formula, space group, system, lab value, functional, remark, result
CoCuAl2, No. 160, -, -, DFT (PBEsol), -, DOS within ~0.2 eV of EF 0.736 states/eV per atom; Fermi-surface average of vF 3.422 10⁵ m/s; spin polarization near the Fermi level -43.35 %; maximum spin magnetic moment on a single atom 0.933 μ_B; unscreened plasma energy averaged over polarisation directions 5.601 eV; Drude ħω_p (ab-plane component) 5.602 eV
MoPtS3Se, No. 6, -, -, r2SCAN+D3(BJ), -, DOS within ~0.2 eV of EF 0.494 states/eV per atom
BaFeO3, No. 194, -, -, WC, -, DOS within ~0.2 eV of EF 0.297 states/eV per atom; spin polarization near the Fermi level -100 %; maximum spin magnetic moment on a single atom 1.680 μ_B
Ba2ZrRuO6, Fm-3m, at 1.5 GPa, -, DFT (PBEsol), -, DOS within ~0.2 eV of EF 0.255 states/eV per atom; spin polarization near the Fermi level -86.72 %; maximum spin magnetic moment on a single atom 1.366 μ_B
divanadium hydride, No. 12, -, -, vdW-DF-cx, -, DOS within ~0.2 eV of EF 0.725 states/eV per atom; Fermi-surface average of vF 3.383 10⁵ m/s
PdAu, No. 166, +2.25% isotropic strain within the (10-10) plane, -, r2SCAN meta-GGA, -, DOS within ~0.2 eV of EF 0.572 states/eV per atom; Fermi-surface average of vF 5.615 10⁵ m/s
NbPdGe, No. 129, -, -, AM05, -, DOS within ~0.2 eV of EF 0.667 states/eV per atom
TiAgGa2, No. 225, -, -, SCAN, -, DOS within ~0.2 eV of EF 0.561 states/eV per atom; Fermi-surface average of vF 4.627 10⁵ m/s; spin polarization near the Fermi level 35.33 %; maximum spin magnetic moment on a single atom 0.961 μ_B
Cr2AlAs, P21, +3% biaxial strain in the (100) plane, -, DFT (PBE), doubtful, DOS within ~0.2 eV of EF 0.768 states/eV per atom; spin polarization near the Fermi level 10.66 %; maximum spin magnetic moment on a single atom 1.594 μ_B
InBP2, No. 160, -, -, DFT-LDA, -, DOS within ~0.2 eV of EF 0.098 states/eV per atom; Hill shear modulus 44.28 GPa; Young's modulus (Voigt–Reuss–Hill average) 114.2 GPa; C11 125.1 GPa; C12 50.43 GPa; C13 64.94 GPa
Li2MnFeO4, No. 119, -, -, DFT (PBE), doubtful, DOS within ~0.2 eV of EF 0.456 states/eV per atom
ReSSe, No. 186, -, -, DFT (PBE), -, DOS within ~0.2 eV of EF 0.714 states/eV per atom
TiNbCr2C2, No. 99, -, -, DFT (PBEsol), -, DOS within ~0.2 eV of EF 0.425 states/eV per atom
Pd3Au3Sn2, R-3m, on the lattice of Co3Au3Sn2, -, DFT (PBEsol), -, DOS within ~0.2 eV of EF 0.314 states/eV per atom
zinc germanium diarsenide, No. 160, sheared by +3.6% between the [1-100] and [0001] axes, -, DFT-LDA, "doubtful: the k-mesh, or the interpolation on it, may be too coarse", DOS within ~0.2 eV of EF 0.166 states/eV per atom; Fermi-surface average of vF 4.693 10⁵ m/s
calcium disilicide, No. 139, -, -, DFT (PBE), -, DOS within ~0.2 eV of EF 0.345 states/eV per atom; Fermi-surface average of vF 9.800 10⁵ m/s
Cu3F2Br4, No. 139, -, -, DFT (PBEsol), -, DOS within ~0.2 eV of EF 0.653 states/eV per atom
InGaAsSb, No. 160, -, -, DFT (PBEsol), -, DOS within ~0.2 eV of EF 0.110 states/eV per atom
CuSn3O4, No. 99, +3% isotropic strain within the (001) plane, -, vdW-DF-cx, -, "DOS within ~0.2 eV of EF 0.274 states/eV per atom; strain energy Es 16.57 meV/atom; average in-plane normal stress (+ tensile, − compressive) 5.122 GPa"
IrPt2, No. 71, -, -, r2SCAN meta-GGA, -, DOS within ~0.2 eV of EF 1.641 states/eV per atom; Fermi-surface average of vF 3.695 10⁵ m/s
SrFeO2, No. 123, +0.8% isotropic strain within the (001) plane, "unstrained SrFeO2 (P4/mmm): ordered moment 3.6 μB (for Fe, 10 K, neutron powder diffraction)", DFT (PBEsol), -, "DOS within ~0.2 eV of EF 0.463 states/eV per atom; Fermi-surface average of vF 3.493 10⁵ m/s; spin polarization near the Fermi level -64.92 %; maximum spin magnetic moment on a single atom 2.625 μ_B; strain energy Es 1.585 meV/atom; average in-plane normal stress (+ tensile, − compressive) 2.152 GPa"
HfSnTe4, -, ultrathin sheet, -, DFT (PBE), doubtful, DOS within ~0.2 eV of EF 0.315 states/eV per atom
PdAuSn8, No. 21, -, -, rev-vdW-DF2, -, DOS within ~0.2 eV of EF 0.418 states/eV per atom
PbGeS2Se2, -, "ultrathin sheet, ε_biax = +2.4% in plane", -, DFT (PBEsol), -, DOS within ~0.2 eV of EF 0.299 states/eV per atom